Computed values

compound & symmetry & system & functional & remark & result & expt. \\
\hline
VTiSi$_2$ & Cmmm & - & LDA (VWN) & - & density of states within about 0.2 eV of the Fermi level 0.679 states/eV per atom; mean Fermi velocity 3.208 10⁵ m/s & - \\
Li$_2$Ga & P-62m & - & GGA-PBEsol & doubtful & volume 15.7 Å³ per atom & Li2Ga (Cmcm): volume = 15.83 Å³/atom (diffraction) \\
LiAsO$_2$ (lithium metaarsenite) & R-3m & - & GGA-PBE & - & formation energy -1.22 eV per atom & - \\
HfSiC$_2$ & P3m1 & - & GGA-PBE & without LO-TO splitting & highest zone-center phonon 840 cm⁻¹ & - \\
WP (tungsten phosphide) & P-6m2 & - & PW91 & - & density of states within about 0.2 eV of the Fermi level 0.379 states/eV per atom; mean Fermi velocity 6.846 10⁵ m/s & - \\
CSi$_7$ & P3m1 & - & GGA-PBEsol & - & calculated band gap 0.00 eV & - \\
AlBNP & P-6m2 & at 1 GPa & HSE06@PBE & - & calculated smallest direct gap 1.181 eV & - \\
Ti$_3$V$_3$C$_2$N$_4$ & C2/m & - & GGA-PBE & - & volume 9.3 Å³ per atom & - \\
Ta$_2$N$_2$PF & Pc & - & PBE+D3(BJ) & - & formation energy -1.22 eV per atom & - \\
BaCaTi$_2$O$_6$ & P4mm & - & SevenNet-0+D3(BJ) (machine-learned potential) & without LO-TO splitting & highest zone-center phonon 806 cm⁻¹ & - \\
ordered Cd$_{0.5}$Hg$_{0.5}$Se & R3m & - & GGA-PBEsol & - & volume 28.6 Å³ per atom & - \\
BaBi$_3$ & Pm-3m & - & rSCAN & doubtful: it includes the strain energy of another functional's geometry & formation energy -0.48 eV per atom & - \\
ordered InP$_{0.5}$As$_{0.5}$ & P3m1 & -1% uniaxial deformation along [0001] & GFN1-xTB (tight binding) & without LO-TO splitting & highest zone-center phonon 329 cm⁻¹ & - \\
TaSe$_2$ (tantalum diselenide) & - & 2D sheet & GGA-PBE & - & density of states within about 0.2 eV of the Fermi level 0.791 states/eV per atom & - \\
RuCu2Al6 & I4/mmm & at 4.5 GPa & vdW-DF-cx & - & density of states within about 0.2 eV of the Fermi level 0.422 states/eV per atom & - \\
Pb$_2$ZrTiO$_6$ (PZT 50/50) & Imm2 & shear strain of +2.25% between the [001] and [010] directions & GGA-PBEsol & - & electron effective mass 0.93 electron masses & - \\
MgHg$_3$Zn$_4$S$_8$ & Pm & +2.25% [100] uniaxial strain, lateral dimensions fixed & GGA-PBEsol & - & electron effective mass 0.10 electron masses & - \\
VMn$_3$O$_8$ & Pmmm & ε$_{biax}$ = +1.5% in the (010) plane, all other strains zero & DFT-LDA & - & magnetic moment 0.29 μB per atom & - \\
SrTe$_2$ & I4/mcm & - & SevenNet-0 (machine-learned potential) & - & elastic constant C44 13.06 GPa; Poisson's ratio (Hill average) 0.376; longitudinal speed of sound in a polycrystal 2.926 km/s; transverse speed of sound in a polycrystal 1.304 km/s; elastic Debye temperature 133.2 K & - \\
Cs6CuZnCl10 & I-42m & - & PET-OMat-S (machine-learned potential) & - & formation energy -1.80 eV per atom & - \\
LaBe & Pm-3m & - & GGA-PBEsol & - & density of states within about 0.2 eV of the Fermi level 0.841 states/eV per atom; mean Fermi velocity 4.860 10⁵ m/s & - \\
HfSn$_2$SiO$_8$ & C2/m & - & SevenNet-0+D3(BJ) (machine-learned potential) & - & volume 11.2 Å³ per atom & - \\
SrAlSiH & P3m1 & in the SrAlGeH lattice & GGA-PBEsol & - & shear modulus (Hill average) 40.96 GPa; Young's modulus (Hill average) 96.66 GPa; elastic constant C11 140.9 GPa; elastic constant C12 37.74 GPa; elastic constant C13 21.77 GPa & - \\
SnGeSi$_2$O$_8$ & Pmmm & ε$_{biax}$ = +1% in the (001) plane & GGA-PBEsol & - & calculated smallest direct gap 1.843 eV & - \\